Computed values

ordered Cd0.5Zn0.5Se (R3m) | LDA | calculated band gap 0.70 eV [experiment: Cd0.5Zn0.5Se (alloy, F-43m): band gap 2.1 eV (experimental value quoted from Adachi's 2009 compilation)]
Na3VO4 (I-42m), neutral antisite vanadium on the Na sublattice (site 1 of 2), +2.4% biaxial strain in the (001) plane, 32-atom supercell | r2SCAN | net spin moment of the cell 4 μB | largest spin moment on one atom 1.677 μB
WTiO4 (P21/c) | PET-MAD-S 1.6 (machine-learned potential) | volume 10.9 Å³ per atom
inverse Heusler Mn2CoSi, neutral missing Co atom, pure-element reservoirs, 32-atom supercell | LDA (remark: doubtful: it includes the strain energy of another functional's geometry) | defect formation energy 1.37 eV
(010)-oriented Sc2GeHfO7 surface (Cm), film thickness 8.8 Å | HSEsol | electron affinity 2.32 eV
(100)-oriented Ga2Al3P3As2 surface (Imm2), film thickness 5.9 Å | LDA | ionization potential 5.54 eV
ZrTi3NbN5 (I4mm) | r2SCAN | density of states within about 0.4 eV of the Fermi level 0.401 states/eV per atom
(001)-oriented YNbO4 surface (P2/c), film thickness 10.6 Å | r2SCAN | electron affinity 3.69 eV
Ge2NPO (Cc) | PBEsol | volume 16.5 Å³ per atom
In2Bi (P63/mmc), neutral In vacancy (11-fold site), 36-atom cell | PBEsol | mean outward shift of the defect site's first shell of neighbours -0.060 Å | largest shift of a host atom 0.102 Å
PtNiSi2 (Pmn21), Pd substitutional on Ni, on 1 of 8 sublattice sites | PBE | substitution energy -0.13 eV
(001)-oriented anatase-type ZrO2 surface (I41/amd), film thickness 13.5 Å | HSE06@PBE | calculated smallest direct gap 5.189 eV [experiment: bulk ZrO2 (monoclinic, P21/c): smallest direct gap 5.3 eV (electron energy loss spectroscopy)]